Formula; Space group; System; Functional; Remark; Result; experiment
L12 AuCu3; Pm-3m; at 4 GPa; MACE-MPA-0 (machine-learned potential); -; volume 13 Å³/atom; AuCu3 (Pm-3m) at ambient pressure: volume = 13.08 Å³/atom (diffraction)
rhombohedral indium oxide; -; shear strain of +4.5% between the [1-100] and [0001] directions; LDA; doubtful; hole mass (harmonic mean over directions) 1.550 m_e; -